DFT results

| formula | space group | case | functional | remark | volume per atom [Å^3/atom] | experimental value |
|---|---|---|---|---|---|---|
| TaS2 | #166 | - | vdW-DF3-opt1 | - | 19.4 | TaS2 (Fmm2): volume = 35.06 Å³/atom (diffraction) |
| AuCu2Zn | #119 | - | r2SCAN+rVV10 | - | 13.3 | - |
| Ni5Au | #123 | - | hybrid DFT (HSE06) | doubtful | 12.5 | - |
| AgRhS2 | #160 | - | SCAN | - | 18.0 | - |
| BiSbV2O8 | #3 | - | DFT (LDA) | - | 14.0 | - |
| Hg2BC2 | I4/mmm | - | optB86b-vdW | - | 14.1 | - |
| rhombohedral graphite (C) | - | - | optB88-vdW | - | 8.8 | volume = 8.74 Å³/atom (diffraction) |
| Cu3Au-type Ni3Sn | - | - | vdW-DF3-opt1 | - | 12.5 | volume = 13.03 Å³/atom (diffraction) |
| ZnMoN2 | #186 | ε_biax = +3% in the (10-10) plane | DFT (r2SCAN) | - | 11.0 | - |
| BaTiO3 | R-3 | - | DFT (PBEsol) | - | 14.1 | BaTiO3 (R3m): volume = 12.84 Å³/atom (diffraction) |
| Zr3AlC2 MAX phase | #194 | - | TM | - | 15.8 | - |
| LuHAt2 | #194 | P = 4 GPa | r2SCAN+D3(BJ)-ATM | - | 24.6 | - |